Calculated properties

crystal, symmetry, theory, V/N [A^3/atom], observed
monoclinic BaTiS₃, P2₁, r²SCAN, 23.4, BaTiS3 (P63/mmc): volume = 22.92 Å³/atom (diffraction)
Hf2NbCo3, P-3m1, r²SCAN, 15.4, -
tetragonal BaCdS₂, I-42d, HSEsol, 27.1, BaCdS2 (Pnma): volume = 26.38 Å³/atom (diffraction)
mullite-type Bi₂Al₄O₉, -, r²SCAN, 11.9, volume = 11.87 Å³/atom (diffraction)